We ran AM05 on famatinite-type In3GaAs4 in #121 (+3% uniaxial strain parallel to [001]) and found that its calculated band gap is 0.00 eV. Experiment gives unstrained In0.75Ga0.25As (alloy, F-43m) a band gap of 0.57 eV (12 K, band-to-band photoluminescence peak).
We ran SCAN on SrGeF6 in Fm-3m and found that its calculated band gap is 7.07 eV.
When Co5PbGe in #123 is calculated with HSEsol, the calculated band gap is 0.00 eV.
We ran PBEsol+D3 on zinc-blende MgSe in #216 (+2.25% [001]/[110] shear strain) and found that its calculated band gap is 2.64 eV. In experiments on unstrained MgSe (zincblende, F-43m), the band gap is 4.0 eV.
When MgSiO3 post-perovskite is calculated with EV93, the calculated band gap is 5.41 eV. In experiments on MgSiO3 (enstatite, Pbca), the band gap is 8.8 eV (300 K, normal-incidence specular reflectance).
When GaCoF6 in #148 (under 10 GPa pressure) is calculated with LDA, the calculated band gap is 0.00 eV.
We ran HSE on Ti3Ru3IrPt2Sn3 in #44 (+2.25% uniaxial strain parallel to [100]) and found that its calculated band gap is 0.00 eV.
We ran HSE06+D3(BJ) on C9H7As3 in #2 (under 1 GPa pressure) and found that its calculated band gap is 1.15 eV.